Compound; Space group; System; Functional; Cell volume per atom [Å^3/atom]; experiment
orthorhombic ordered Ge0.25Si0.75; Fmm2; (100)-plane biaxial strain: +1%; DFT-LDA; 22; -
tetragonal ordered Hf0.5Ti0.5O2; I4_1md; (001)-plane biaxial strain: +0.75%; DFT (PBE); 12; -
orthorhombic Na2CoGeO4; Pmn2_1; -; DFT (PBEsol); 13; Na2CoGeO4 (Pc): volume = 13.38 Å³/atom (diffraction)
perovskite-type ScRh3B; -; -; DFT (PBE); 14; volume = 13.56 Å³/atom (diffraction)